First-principles data

We ran DFT (r2SCAN) on Rb2PtC2 [P-3m1] (on the lattice of Cs2PtC2) and found that its average nearest-neighbour interatomic distance is 2.235 angstrom and its mean distance d_avg of the 9 nearest atoms from the Rb site is 3.556 angstrom.

We ran SevenNet-l3i5 (machine-learned potential) on ScInGa2S6 [P-3m1] and found that its GH is 21.64 GPa, its Young's modulus E in the Hill approximation is 59.19 GPa, its c11 is 95.50 GPa, its c12 is 65.00 GPa, its c13 is 63.47 GPa and its c33 is 95.11 GPa.

We ran GFN1-xTB (tight binding) on RuO2 [P4_2/mnm] and found that its average volume per atom is 10.5 Å³ per atom. When RuO2 (P42/mnm) is measured, the volume is 10.46 Å³/atom (diffraction).

When FeRu3Zn2Si2 [I4mm] is calculated with MACE-MPA-0 (machine-learned potential), the min. optical phonon freq. at Γ (imag. as negative) is 111.4 cm^-1.